Computed values

* ullmannite-type IrSbSe(001) surface (space group P2$_1$3, no. 198), slab thickness = 12.4 Å: SCAN calculated smallest direct gap 0.571 eV
* lanthanum scandium germanide La$_2$ScGe$_2$ (space group P4/mbm, no. 127), (100)-oriented surface, slab thickness = 11.2 Å: r2SCAN meta-GGA density of states within about 0.2 eV of the Fermi level 0.842 states/eV per atom
* magnesium iridium gallium germanide Mg$_3$IrGa$_3$Ge$_2$ (space group P31m, no. 157), substitutional Al impurity at the Ge site (Al$_{Ge}$), on 1 of 6 sublattice sites: vdW-DF2 (remark: doubtful: it includes the strain energy of another functional's geometry) substitution energy -0.1 eV
* La3Ni3Ge2 (space group Cmcm), (001) surface, 7.9 Å film: HISS calculated band gap 0.0 eV
* cadmium zinc selenide CdZn$_3$Se$_4$ (space group Amm2, no. 38): DD-r²SCANH calculated widest gap near the Fermi level 2.355 eV, calculated gap between filled and empty levels 2.355 eV [measured: CdZn3Se4 (alloy, F-43m): band gap 2.46 eV (film, 15 K, photoluminescence)]
* Ba3PbV2O8 (space group Amm2): r2SCAN meta-GGA volume 15 Å³ per atom
* rhombohedral BiFeAl2O6 (space group R3, no. 146), V_O[0] (4-fold site), 40-atom simulation cell: optB88-vdW (remark: not the ground state) net spin moment of the cell 18 μB, largest spin moment on one atom 3.908 μB
* Sr$_2$Ag$_2$Zn intermetallic (space group C2/m, no. 12): DFT-LDA volume 25 Å³ per atom
* magnesium cadmium zinc oxide MgCd$_4$Zn$_3$O$_8$ (space group P3m1, no. 156), neutral missing Zn atom (V$_{Zn}$) (site 1 of 3), simulation box of 48 atoms: HSE06 hybrid DFT (remark: doubtful: the cell's symmetry or starting geometry may have kept it from a lower structure) calculated widest gap near the Fermi level 0.388 eV, calculated gap between filled and empty levels 0.000 eV
* RuSn$_3$Pb$_5$ intermetallic (space group Amm2, no. 38): r2SCAN meta-GGA calculated band gap 0.0 eV
* Ti$_2$Ga intermetallic (space group Cmcm, no. 63), (001)-oriented surface, slab thickness = 9.1 Å: HSE06 hybrid DFT work function 4.3 eV
* RuCoAl intermetallic (space group Cmcm, no. 63), (001)-oriented surface, slab thickness = 6.4 Å: DFT-LDA (remark: doubtful: it includes the strain energy of another functional's geometry) surface energy 2.4 J/m²
* Ag4MnCoAl2S8 (space group C2, #5): DFT (PBEsol) calculated band gap 0.0 eV
* Mg3Rh2Cu (space group P4/mmm): DFT (PBEsol) bulk modulus 108 GPa
* LaYGa$_2$ intermetallic (space group P4/mmm, no. 123), neutral Y-on-Ga antisite defect (Y$_{Ga}$), pure-element reservoirs, 32-atom supercell: PET-OMat-S (machine-learned potential) defect formation energy 1.7 eV
* Cu$_2$C$_3$S$_3$ (space group P$\bar{1}$, no. 2), substitutional Pt impurity at the S site (Pt$_{S}$) (site 2 of 3), on 1 of 12 sublattice sites: DFT-LDA density of states within about 0.4 eV of the Fermi level 0.265 states/eV per atom